Computed values

When ordered W0.75Mo0.25STe0.5Se0.5 (space group Pm) is calculated with rev-vdW-DF2, the atomic volume is 20.5 Å³ per atom. Experiment gives LiGaO2 (Pna21) a volume of 10.75 Å³/atom (diffraction). We ran DFT (PBEsol) on lithium gallium oxide (space group P41212) and found that its atomic volume is 11.2 Å³ per atom. As measured, MnSb (P63/mmc) has a volume of 21.42 Å³/atom (diffraction). We ran PET-OMat-S (machine-learned potential) on NiAs-type manganese antimonide and found that its atomic volume is 20.1 Å³ per atom. We ran DFT-LDA on In4B2P3As3 (space group Cm) and found that its atomic volume is 20.7 Å³ per atom. We ran WC on Li3Ag (space group P63/mmc) and found that its atomic volume is 16.4 Å³ per atom. As measured, Ta2Ni (I4/mcm) has a volume of 15.69 Å³/atom (diffraction). We ran MACE-MPA-0 (machine-learned potential) on CuAl2-type Ta2Ni (space group I4/mcm) and found that its atomic volume is 15.7 Å³ per atom. When Li4TaBiNb2O12 (space group R3) is calculated with DFT (PBEsol), the atomic volume is 10.7 Å³ per atom. When Pb3ZrTi2O9 (space group Pm) is calculated with DFT-LDA, the atomic volume is 12.7 Å³ per atom.